1. β-Li₃TaO₄: B1WC computed width of the largest electronic gap close to EF 5.968 eV, computed HOMO-LUMO energy gap ΔEHL 5.968 eV; vs measured: smallest direct gap 4.85 eV (diffuse reflectance)
2. rhombohedral LiSbF₆ (R-3): GW (G0W0 from r2SCAN) computed width of the largest electronic gap close to EF 10.28 eV, computed HOMO-LUMO energy gap ΔEHL 10.28 eV
3. monoclinic VB₂F₈ (C2/m), neutral B vacancy (Vac_{B}), 33-atom simulation cell: Hartree-Fock (remark: doubtful) computed width of the largest electronic gap close to EF 11.75 eV
4. alpha-BaZrP2O8 (C2/m), N substituting for O (site 3 of 3), 1 in 24: HSE06 computed width of the largest electronic gap close to EF 2.788 eV, computed HOMO-LUMO energy gap ΔEHL 2.647 eV, net magnetic moment of the simulation cell (spin only) 1 μ_B, largest atomic spin magnetic moment 0.571 μ_B
5. MgCd2HgSe4 (I-42m): r2SCAN+D3(BJ) computed width of the largest electronic gap close to EF 1.165 eV, computed HOMO-LUMO energy gap ΔEHL 1.165 eV
6. orthorhombic CdZnGeO₄ (Imma): DD-RSH-CAM computed width of the largest electronic gap close to EF 4.096 eV, computed HOMO-LUMO energy gap ΔEHL 4.096 eV
7. rock-salt SnTe, Hf substituting for Sn (HfSn), 1 out of 16: HSE06 computed width of the largest electronic gap close to EF 0.640 eV, computed HOMO-LUMO energy gap ΔEHL 0.000 eV; vs measured: undoped SnTe (NaCl type, Fm-3m): band gap 0.18 eV (at L)
8. O1-NiO₂ (P-3m1): LDA computed width of the largest electronic gap close to EF 0.735 eV, computed HOMO-LUMO energy gap ΔEHL 0.735 eV
9. monoclinic Ga₂O₃, Zr substituting for Ga (ZrGa) (4-fold site), 1 out of 12: HSE06 computed width of the largest electronic gap close to EF 3.813 eV, computed HOMO-LUMO energy gap ΔEHL 0.000 eV; vs measured: undoped Ga2O3 (C2/m): band gap 4.9 eV (direct)
10. rhombohedral RbBrF₂ (R-3m): PBEsol+D3(BJ) computed width of the largest electronic gap close to EF 2.784 eV, computed HOMO-LUMO energy gap ΔEHL 2.784 eV
11. monoclinic In₂Si₂O₇ (C2/m), Ga substituting for In (GaIn), 1 out of 8: HSE06 computed width of the largest electronic gap close to EF 4.821 eV, computed HOMO-LUMO energy gap ΔEHL 4.821 eV
12. chalcopyrite AgGaS₂: HISS computed width of the largest electronic gap close to EF 2.788 eV, computed HOMO-LUMO energy gap ΔEHL 2.788 eV; vs measured: band gap 2.73 eV (chalcopyrite, 300 K)
13. cubic francium scandium thallium bromide Fr₂ScTlBr₆ (Fm-3m), neutral Sc on the Br site (ScBr), 30-atom simulation cell: RS-DDH computed width of the largest electronic gap close to EF 2.170 eV, computed HOMO-LUMO energy gap ΔEHL 1.719 eV, net magnetic moment of the simulation cell (spin only) 4 μ_B, largest atomic spin magnetic moment 1.093 μ_B
14. triclinic gold gallium telluride AuGaTe₂ (P1): N12 computed width of the largest electronic gap close to EF 0.211 eV, computed HOMO-LUMO energy gap ΔEHL 0.211 eV
15. orthorhombic Cs₄Au₂AsBi (Amm2), neutral As vacancy (VAs), 32-atom simulation cell: r2SCAN0 (remark: doubtful) computed width of the largest electronic gap close to EF 0.956 eV, net magnetic moment of the simulation cell (spin only) 1 μ_B
16. BC8 Si, W on a lattice site (WSi), 1 out of 64: HSE12 (remark: doubtful: a hybrid seldom loses a moment, so this one has probably kept a false state from its start) computed width of the largest electronic gap close to EF 0.335 eV, computed HOMO-LUMO energy gap ΔEHL 0.335 eV, net magnetic moment of the simulation cell (spin only) 0.000 μ_B, largest atomic spin magnetic moment 0.018 μ_B; vs measured: undoped Si (Ia-3): band gap 0.03 eV (far-infrared transmission)
17. thortveitite-type Sc₂Si₂O₇: RS-DDH computed width of the largest electronic gap close to EF 7.394 eV, computed HOMO-LUMO energy gap ΔEHL 7.394 eV
18. rhombohedral ordered Ga₀.₄Al₀.₆P₀.₂As₀.₈ (R3m), neutral As on the P site (AsP), 70-atom simulation cell: CAM-B3LYP computed width of the largest electronic gap close to EF 4.678 eV, computed HOMO-LUMO energy gap ΔEHL 4.678 eV
19. tetragonal Cd₆SSe₂Te₃ (P-4m2), neutral Cd vacancy (VCd) (site 1 of 3), 24-atom simulation cell: HSE06 (remark: doubtful: the cell, or its vacuum, may be too small for this result) computed width of the largest electronic gap close to EF 1.642 eV, computed HOMO-LUMO energy gap ΔEHL 1.642 eV
20. 12R-Ba₄CeMn₃O₁₂, F substituting for O (FO) (6-fold site), 1 out of 36: HSE06 (remark: not the ground state) computed width of the largest electronic gap close to EF 1.623 eV, computed HOMO-LUMO energy gap ΔEHL 1.081 eV, net magnetic moment of the simulation cell (spin only) 26 μ_B, largest atomic spin magnetic moment 2.592 μ_B
21. triclinic BaB₂SiSe₆ (P1): HSE06 computed width of the largest electronic gap close to EF 3.149 eV, computed HOMO-LUMO energy gap ΔEHL 3.149 eV
22. wurtzite-derived Mg₂PN₃, Pb substituting for P (PbP), 1 out of 8: HSE06 computed width of the largest electronic gap close to EF 3.951 eV, computed HOMO-LUMO energy gap ΔEHL 0.000 eV; vs measured: undoped Mg2PN3 (Cmc21): band gap 5.3 eV (powder, N K-edge X-ray emission and absorption spectroscopy)
23. orthorhombic indium sulfide InS (Pnnm), Te substituting for S (TeS), 1 out of 16: HSE06 computed width of the largest electronic gap close to EF 2.103 eV, computed HOMO-LUMO energy gap ΔEHL 2.103 eV; vs measured: undoped InS (orthorhombic, Pnnm): band gap 2.07 eV (4.2 K)
24. MgCdZn2Se4 (P3m1), Al substituting for Zn (site 1 of 2), 1 in 8: HSE06 computed width of the largest electronic gap close to EF 1.796 eV, computed HOMO-LUMO energy gap ΔEHL 0.000 eV